DFT results

B19 VPt in Pmma (+1.5% uniaxial strain along [001]) was studied in r2SCAN meta-GGA, where its atomic volume equals 14.1 Å3/atom. Measurements on unstrained VPt (P4/mmm) find a volume of 14.08 Å³/atom (diffraction).
Within r2SCAN meta-GGA, Ti2HfC in P63/mmc is found to have a heat of formation of -0.54 eV/atom.
ScIn2AlN4 in #65 (-3% uniaxial strain along [001], other dimensions held) was studied in HSE06 hybrid DFT, where its computed Eg (direct) equals 2.391 eV.
Within WC, CaZnAg4 in #216 (on the lattice of CaMgAg4) is found to have a density of electronic states g(E) within roughly 0.2 eV on either side of the Fermi level of 0.495 states/eV per atom.
Mg7S3SeTe3 in R3m was studied in r2SCAN meta-GGA, where its atomic volume equals 27.6 Å3/atom.
Rb2K2AuICl2 in P2/m was studied in DD-RSH-CAM, where its computed band gap equals 4.59 eV.
Lu3LiAl2 in P4/mmm was studied in PET-MAD-S 1.6 (machine-learned potential), where its K0 equals 54 GPa.
Within DFT (PBEsol), Mn2CoSn in #216 (-2% biaxial strain in the (111) plane) (remark: doubtful: a reported test of magnetic order or of stability may not show what is said of it) is found to have a total magnetic moment per atom of 0.75 μB per atom. Experiment gives unstrained Mn2CoSn (F-43m) a saturation moment per atom of 0.745 μB (polycrystal, 5 K, SQUID).